First-principles data

| Crystal | Space group | Case | lab value | Functional | Remark | Result |
|---|---|---|---|---|---|---|
| BaCaTiSnO6 | F-43m | - | - | PBEsol | doubtful: the cell and its end members may not have kept one structure | energy of mixing from Ba2TiSnO6 and Ca2TiSnO6 in the Fm-3m structure 11.11 meV/atom |
| zinc-blende AlAs | F-43m | +3% uniaxial strain along [110] | - | LAK | - | energy relative to the unstrained cell 7.761 meV/atom; uniaxial stress, positive in tension 3.481 GPa |
| RbLiCdO2 | No. 12 | +2% (001) biaxial strain | - | HSE06 | - | calculated smallest direct gap 2.622 eV |
| CdMg2Cu2 | No. 139 | - | - | r2SCAN | doubtful | density of states within about 0.2 eV of the Fermi level 0.303 states/eV per atom |
| AsNbO4 | No. 36 | - | - | SevenNet-l3i5 (machine-learned potential) | - | lowest optical phonon at the zone centre (negative if imaginary) -229.7 cm⁻¹ |
| Pt2Pd2Mg | Immm | - | - | r2SCAN-L | doubtful: it includes the strain energy of another functional's geometry | formation energy -0.4 eV/atom |
| Ca2PdNiZn | No. 44 | - | - | PBEsol | - | calculated band gap 0.0 eV |
| Au3InSb2 | No. 139 | [100]–[001] shear strain: +3.6% | - | SevenNet-l3i5 (machine-learned potential) | - | energy relative to the unstrained cell 0.571 meV/atom; shear stress 0.213 GPa |
| Hf4C2SbTe | No. 187 | - | - | rVV10 | - | density of states within about 0.2 eV of the Fermi level 0.346 states/eV per atom |
| Na3MnH6 | R-3 | -3.6% biaxial strain in the (11-20) plane, other dimensions held | - | PBEsol | without LO-TO splitting | highest zone-center phonon 1882 cm-1 |
| ordered YTe0.5Se1.5 | No. 115 | - | - | HSE06 | - | volume 24 Å³/atom |
| PtRh | No. 187 | - | - | LDA | - | calculated band gap 0.0 eV |
| LaBiInS4Cl | No. 8 | - | - | PBEsol | - | volume 23 Å³/atom |
| Cd2Zr3O8 | No. 12 | - | - | PBEsol | - | shear modulus (Hill average) 35.52 GPa; Young's modulus (Hill average) 97.07 GPa; Poisson's ratio (Hill average) 0.366; longitudinal speed of sound in a polycrystal 5.431 km/s; transverse speed of sound in a polycrystal 2.493 km/s |
| Ru4CuPtAl6 | No. 12 | - | - | SCAN | - | calculated band gap 0.0 eV |
| Cu2CdGeSTe3 | No. 8 | - | - | PBEsol | without LO-TO splitting | highest zone-center phonon 310 cm-1 |
| CaLa2GeO | No. 123 | - | - | PBEsol | - | density of states within about 0.2 eV of the Fermi level 0.819 states/eV per atom; shear modulus (Hill average) 35.86 GPa; Young's modulus (Hill average) 92.64 GPa; elastic constant C11 145.5 GPa; elastic constant C12 31.76 GPa; elastic constant C13 48.02 GPa |
| Hg3S2Te | No. 186 | - | - | PBEsol | - | volume 28 Å³/atom |
| ordered K0.5Li0.5F | No. 166 | - | - | AFQMC | - | cohesive energy 3.903 eV/atom |
| ZnPb2Se3 | No. 164 | - | - | r2SCAN | - | formation energy -0.6 eV/atom |
| 3R-MoSe2 | R3m | -2.4% uniaxial strain along [0001] | MoSe2 (3-layer polytype, R3m): optical gap 1.51 eV (nanostructure, 2 layers, photoluminescence) | optB88-vdW | - | calculated band gap 0.8 eV |
| TaSiC2 | No. 160 | - | - | SevenNet-0 (machine-learned potential) | - | volume 12 Å³/atom |
| CsCuPo | P4/nmm | - | - | PET-MAD-S 1.6 (machine-learned potential) | - | highest zone-centre vibration of the computed cell 107.4 cm⁻¹ |
| Mg3CdTeS3 | R3m | +1% uniaxial strain along [11-20], other dimensions held | - | SCAN+rVV10 | - | energy relative to the unstrained cell 1.070 meV/atom; uniaxial stress, positive in tension 0.721 GPa |